{"compound": "Cr3O6H2", "space_group": "C2/m, #12", "method": "r2SCAN", "formation enthalpy [eV/atom]": -2.00}
{"compound": "orthorhombic FeHoO3", "method": "r2SCAN+U", "formation enthalpy [eV/atom]": -2.91, "experiment": "formation enthalpy = -1364 kJ/mol, or -2.828 eV/atom (298.15 K, solid-state electrochemical cells and DSC)"}
{"compound": "Cd3LiKS4", "space_group": "R3m, #160", "method": "HSEsol", "formation enthalpy [eV/atom]": -0.98}
{"compound": "LiVBeH5", "space_group": "C2/c", "method": "r2SCAN", "formation enthalpy [eV/atom]": -0.24}
{"compound": "half-Heusler BiPdY", "method": "r2SCAN", "formation enthalpy [eV/atom]": -1.05}
{"compound": "wolframite-type TaGaO4", "method": "HSEsol", "formation enthalpy [eV/atom]": -2.62}
{"compound": "βII-MnLi2SiO4", "method": "r2SCAN+U", "formation enthalpy [eV/atom]": -2.63}
{"compound": "FeRbAs", "space_group": "P4/nmm, #129", "method": "r2SCAN", "formation enthalpy [eV/atom]": -0.34}
{"compound": "CsCl-type TlLi", "method": "r2SCAN", "formation enthalpy [eV/atom]": -0.25, "experiment": "formation enthalpy = -53.6 kJ/mol (β-brass type, 298 K)"}
{"compound": "ReHg4O4", "space_group": "Fddd, #70", "method": "r2SCAN", "formation enthalpy [eV/atom]": -0.92}
{"compound": "KSbSe2S", "space_group": "P21", "method": "r2SCAN+rVV10", "formation enthalpy [eV/atom]": -0.61}
{"compound": "Pt3LaB", "space_group": "Pm-3m, #221", "method": "PBE", "formation enthalpy [eV/atom]": -0.68}
{"compound": "AlLiSiO4", "space_group": "Pc, #7", "method": "r2SCAN", "formation enthalpy [eV/atom]": -3.01, "experiment": "AlLiSiO4 (eucryptite): formation enthalpy = -2123.3 kJ/mol (298.15 K)"}
{"compound": "Rb5Co3O8", "space_group": "Cc", "method": "r2SCAN+U", "formation enthalpy [eV/atom]": -1.34}
{"compound": "Hg4Au3Ag5P8", "space_group": "Pmm2, #25", "method": "r2SCAN+rVV10", "formation enthalpy [eV/atom]": -0.07}
{"compound": "AgCa2YSe4", "space_group": "P4/mmm", "method": "PBEsol", "formation enthalpy [eV/atom]": -1.56}
{"compound": "Pd5Pt4Pb", "space_group": "Cmmm", "method": "PBE", "formation enthalpy [eV/atom]": -0.10}
{"compound": "Ti3O4", "space_group": "I-43d, #220", "method": "PBE", "formation enthalpy [eV/atom]": -2.42}
{"compound": "Co2CsO4", "space_group": "I-4, #82", "method": "r2SCAN+U", "formation enthalpy [eV/atom]": -1.17}
{"compound": "Cs2PbPdCl6", "space_group": "Fm-3m", "method": "r2SCAN+rVV10", "formation enthalpy [eV/atom]": -1.61}
{"compound": "FeHgF5", "space_group": "Immm, #71", "method": "r2SCAN+U", "formation enthalpy [eV/atom]": -2.17}
{"compound": "LiY2CuGe2", "space_group": "Pmmn", "method": "r2SCAN", "formation enthalpy [eV/atom]": -0.77}
{"compound": "RuFeSr2O6", "space_group": "I4/mmm, #139", "method": "r2SCAN", "formation enthalpy [eV/atom]": -2.22}
{"compound": "Li3MgO5P", "space_group": "Pna2_1, #33", "method": "r2SCAN", "formation enthalpy [eV/atom]": -2.58}
{"compound": "Ba(OH)2·H2O", "space_group": "Pmn2_1, #31", "method": "r2SCAN+rVV10", "formation enthalpy [eV/atom]": -1.62, "experiment": "Ba(OH)2(H2O) (phase not stated): formation enthalpy = -299 kcal/mol (298 K)"}
{"compound": "CdLi2GeSe4", "space_group": "I-42m, #121", "method": "HSEsol", "formation enthalpy [eV/atom]": -0.86}
{"compound": "Fe2BiF3", "space_group": "C2, #5", "method": "r2SCAN+U", "formation enthalpy [eV/atom]": -1.39}
{"compound": "perovskite CaCsCl3", "method": "PBE", "formation enthalpy [eV/atom]": -2.33}
{"compound": "HfBaF6", "space_group": "R-3, #148", "method": "r2SCAN", "formation enthalpy [eV/atom]": -4.19}
{"compound": "Mn2CuTl3S4", "space_group": "Cm, #8", "method": "r2SCAN", "formation enthalpy [eV/atom]": -0.63}
{"compound": "Ba9Cs2Se9", "space_group": "I4/mmm, #139", "method": "r2SCAN", "formation enthalpy [eV/atom]": -2.12}
{"compound": "Rh4ZrY3", "space_group": "P4/mmm, #123", "method": "r2SCAN", "formation enthalpy [eV/atom]": -0.87}